Computed values

r2SCAN+rVV10 run on RbY2CuSe4 [Cmcm] finished: magnetic moment = 0.00 μB/atom
r2SCAN+rVV10 run on CuGaO2 [Pna21] finished: magnetic moment = 0.00 μB/atom
r2SCAN run on SmHg2 [P6/mmm] finished: density ρ = 12.39 g/cm3, E_compound − E_competing phases = -22 meV per atom, D(EF) = 0.57 per eV per atom
r2SCAN+U, harmonic run on orthorhombic Li3Ni5FeO9 [Imm2] finished: r2SCAN+U frequency of the lowest zone-center optical mode (imaginary reported as negative) = 139 cm^-1, r2SCAN+U maximum zone-center phonon frequency without the nonanalytic correction = 591 cm^-1, r2SCAN+U frequency of the lowest cell-doubling zone-boundary phonon (imaginary modes listed as negative) = 83 cm^-1, r2SCAN+U most negative phonon frequency (0 if no imaginary modes) = 0 cm^-1, upper limit of the r²SCAN+U phonon spectrum = 593 cm^-1, average vibrational frequency from r2SCAN with a Hubbard U correction = 333 cm^-1
HSE06 run on monoclinic K2TiO2S [C2/c] finished: V/N = 19.6 A^3/atom
HSE06+D3 run on wurtzite InAs [P63mc] finished: calculated minimum direct energy gap = 0.64 eV, density ρ = 5.76 g/cm3, E_compound − E_competing phases = 8 meV per atom; vs observed: InAs (F-43m): density = 5.66 g/cm³ (given as specific gravity); InAs (wurtzite, P63mc): band gap = 0.48 eV (nanostructure, 10 K, polarized photocurrent spectroscopy)
r2SCAN, with a core hole run on hexagonal SrCuPb [P63/mmc], element: Cu finished: mean Cu 2p3/2 BE (with core hole) = 932.60 eV, span of 2p3/2 XPS binding energies over all copper sites = 0.00 eV
r2SCAN+rVV10 run on HgPd2Se3 [P-3m1] finished: mean absorption cross section per unit volume of a small sphere in water at wavelengths from 700 to 1350 nm = 4.3 μm² per μm³, mean absorption cross section per unit volume of a small sphere in water at wavelengths from 400 to 700 nm = 14.2 μm² per μm³
r2SCAN+rVV10 run on monoclinic Rb2MgTiO4 [Cc] finished: V/N = 17.1 A^3/atom
HSE06 run on rhombohedral NH4GeBr3 [R3] finished: calculated minimum direct energy gap = 2.12 eV
r2SCAN+rVV10, from the Fermi surface run on HoMo6Se8 [R-3] finished: average plasma frequency = 1.32 eV
PBEsol run on tetragonal Y2InH2 [I4/mmm] finished: resistivity of a square wire of width 8 nm at 300 K = 30.0 μΩ cm
r2SCAN run on double perovskite Sr2LuTaO6 finished: density ρ = 7.56 g/cm3, E_compound − E_competing phases = -59 meV per atom, cohesive energy per atom = 6.77 eV per atom
an optimally tuned hybrid (PBE-based, with a spin-orbit correction) run on monoclinic SrZnVN3 [Cc] finished: calculated difference between the minimum direct gap and the fundamental gap with the optimally tuned hybrid functional = 0.14 eV
HSE06 run on rhombohedral Pb3Sn(CO3)4 [R3m] finished: calculated band gap in the presence of spin-orbit coupling = 3.78 eV
HSE06 run on orthorhombic yttrium oxytungstate (Y2WO6) [P212121] finished: calculated band gap = 5.01 eV